Calculated properties

Calculations on orthorhombic MnAl6 (-1.5% [001] uniaxial strain) with DFT (r2SCAN) yield an a-axis lattice constant of 7.502 Å, a lattice parameter b of 6.437 Å, a lattice constant c of 8.600 Å, a crystal density of 3.467 g/cm³, a mean nearest-neighbor separation of 2.477 Å and a shortest center-to-vertex distance in the Mn coordination polyhedron of 2.414 Å. When MnAl6 (Cmcm) is measured, a = 7.552, b = 6.498, c = 8.87 Å (on the paper's own axes). When unstrained MnAl6 (Cmcm) is measured, the density is 3.307 g/cm³ (X-ray).
Calculations on ScNi7O12 in Im-3 with DFT (r2SCAN) yield a density of states within about 0.4 eV of the Fermi energy of 0.343 states/eV per atom, a spin polarization around the Fermi energy of -13.75 % and a largest single-site spin moment (m_max) of 0.879 μB.